DFT results

| Compound | Symmetry | System | Functional | Remark | Result | experiment |
|---|---|---|---|---|---|---|
| MgAu₂Al | P6₃/mmc | uniaxial [0001] strain of -3% | DFT-PBE | doubtful | strain-induced change in total energy 8.228 meV atom⁻¹ | - |
| LiPbH3 | Pm-3m | - | DFT (LDA) | - | D(E) averaged from about 0.2 eV below to about 0.2 eV above EF 0.156 states/eV per atom; shear modulus (VRH average) 21.55 GPa; Hill-averaged Young's modulus 56.73 GPa; elastic stiffness coefficient c11 64.55 GPa; elastic stiffness coefficient c12 44.98 GPa; elastic stiffness coefficient c44 36.27 GPa | - |
| AuCu3-type Pd₃Mg | - | - | DFT-PBE | without LO-TO splitting | highest phonon wavenumber at q = 0 (without LO–TO splitting) 246 cm-1 | - |
| Ti₃GeO₈ | P3m1 | +1% biaxial strain parallel to (112̄0) | DFT-PBEsol | - | strain-induced change in total energy 1.298 meV atom⁻¹; half-trace of the in-plane stress tensor (compression negative) 0.993 GPa | - |
| Na₂LaYO₄ | C2/m | ε = -3% along [100], all other strain components zero | SevenNet-l3i5 (machine-learned potential) | - | strain-induced change in total energy 4.089 meV atom⁻¹; σ (uniaxial, tension positive) -2.866 GPa | - |
| Cd₂SSe | P3m1 | - | DFT (LDA) | - | energy relative to the Cm ordering 1.460 meV atom⁻¹ | - |
| In3Al2BN6 | Cm | - | SevenNet-0 (machine-learned potential) | without LO-TO splitting | highest phonon wavenumber at q = 0 (without LO–TO splitting) 864 cm-1 | - |
| D022 TaAl3 | I4/mmm | +2% uniaxial strain along [110], other dimensions held | EAM (force field) | - | lowest optical phonon frequency at Γ (imaginary shown as negative) 109.7 cm-1 | - |
| SnGeSSe | Pm | -1.5% biaxial strain parallel to (001) | r²SCAN+rVV10 | doubtful | electron effective mass 0.26 m_0 | - |
| WMoTe₄ | P6̄m2 | at p = 4 GPa | rev-vdW-DF2 | - | theoretical Eg^dir 0.910 eV | - |
| Mg₄SSe₃ | P6̄m2 | - | DFT-PBEsol | - | cell volume per atom 23.5 Å^3/atom | - |
| BaAlSiH | P3m1 | - | DFT-PBEsol | - | lowest optical phonon frequency at Γ (imaginary shown as negative) 145.3 cm-1 | - |
| Rb₂Cu₂Cl₃Br₃ | Cm | same cell size and shape as Cs₂Cu₂Cl₃Br₃ | SCAN | - | largest atomic spin magnetic moment 0.575 Bohr magnetons | - |
| CuSnO₂ | - | 2D sheet, in-plane εxx = εyy = +0.8% | RPBE | without LO-TO splitting | highest phonon wavenumber at q = 0 (without LO–TO splitting) 482 cm-1 | - |
| CdZnSSe | R3m | same cell size and shape as HgZnSSe | rSCAN | - | theoretical band gap 1.44 eV | Cd0.5Zn0.5S0.5Se0.5 (wurtzite, P63mc): band gap = 2.43 eV (film, 300 K, optical transmission) |
| SnCuPF | P4/mmm | - | DFT-PBE | - | lowest optical phonon frequency at Γ (imaginary shown as negative) -43.98 cm-1 | - |
| Fe₂CoNi₅ | P4/mmm | - | DFT-PBE | - | net spin moment 1.29 μB/atom | - |
| HfTi₃O₈ | Cmmm | -1.5% biaxial strain parallel to (010) | DFT-PBEsol | - | theoretical band gap 2.02 eV | - |
| GeZr₂O₆ | C2 | - | DFT-PBE | - | average distance from the Zr site to its 4 nearest neighbors 1.966 Å | - |
| AsSbSe₂Te | R3m | - | MS2 | - | mh* (harmonic average over directions) 0.115 m_0 | - |
| WMoS₃Se | P3m1 | - | WC | - | theoretical Eg^dir 1.614 eV | - |
| Tl₂Te₅ | I4/m | - | DFT (LDA) | - | shear modulus (VRH average) 14.45 GPa; Hill-averaged Young's modulus 35.81 GPa; elastic stiffness coefficient c11 44.82 GPa; elastic stiffness coefficient c12 9.27 GPa; elastic stiffness coefficient c13 12.14 GPa; elastic stiffness coefficient c33 49.32 GPa | - |
| In3PAs2 | C2 | C2 order with 50% unlike pairs | DFT-r2SCAN | - | unit cell dimension a 13.50 Å; cell parameter along the b axis 6.035 Å; unit-cell edge length c 8.549 Å; mass density 5.278 g/cc; mean nearest-neighbour (NN) spacing 2.595 Å; β (conventional cell) 108.4 ° | - |
| Ru3Co6Cu5 | P3m1 | -0.5% uniaxial strain along [0001] | PET-OMat-S (machine-learned potential) | - | strain-induced change in total energy 0.243 meV atom⁻¹; σ (uniaxial, tension positive) -1.307 GPa | - |
| Mo₄SeTe₇ | Pm | +3% biaxial strain parallel to (001) | DFT (LDA) | - | theoretical Eg^dir 0.734 eV | - |
| Na2Si2O5 | P4/mmm | +0.5% biaxial strain in the (100) plane | DFT-PBE | - | strain-induced change in total energy -0.314 meV atom⁻¹; half-trace of the in-plane stress tensor (compression negative) -1.426 GPa | - |
| wurtzite aluminum antimonide | P6₃mc | -2.25% biaxial strain parallel to (101̄0) | WC | without LO-TO splitting | highest phonon wavenumber at q = 0 (without LO–TO splitting) 335 cm-1 | unstrained AlSb (F-43m): highest zone-centre phonon = 319 cm⁻¹ (infrared reststrahlen reflectivity) |
| magnesium scandium sulfide thiospinel | - | starting from the Fd-3m phase | DFT-r2SCAN | - | mass density 2.656 g/cc; mean nearest-neighbour (NN) spacing 2.488 Å; unit cell dimension a 10.66 Å; shortest interatomic distance involving Sc 2.588 Å | a = 10.63 Å (spinel) |
| Ba₂TiTaO₆ | P4/mmm | -1% biaxial strain parallel to (001) | DFT-r2SCAN | - | D(E) averaged from about 0.2 eV below to about 0.2 eV above EF 0.217 states/eV per atom | - |
| AlBP2 | P-6m2 | - | PBE+D3(BJ) | - | D(E) averaged from about 0.4 eV below to about 0.4 eV above EF 0.310 states/eV per atom | - |
| Mn₆RuPdN₂ | P4/mmm | -0.75% biaxial strain parallel to (001) | SevenNet-0 (machine-learned potential) | - | cell volume per atom 11.1 Å^3/atom | - |
| K₂SnSe₃ | P1̄ | - | DFT (LDA) | - | electron effective mass 0.29 m_0 | - |